Calculations on orthorhombic ordered Ge$_{0.5}$Si$_{0.5}$O$_2$ (space group Cmmm) with DD-PBE0 yield a calculated minimum vertical band gap of 6.102 eV.

With DSH, we obtain for rhombohedral NbSe$_2$H (space group R3m) (keeping the NbS$_2$H lattice) a calculated minimum vertical band gap of 2.341 eV.

Calculations on MgZn3S4 (space group Pmm2) with DD-PBE0 yield a calculated minimum vertical band gap of 3.893 eV. As measured, Zn0.75Mg0.25S (alloy, P63mc) has a band gap of 3.95 eV (film, 300 K, optical transmission).

Calculations on rhombohedral In$_2$Al$_3$P$_4$Sb (space group R3m) with LDA yield a calculated minimum vertical band gap of 0.521 eV.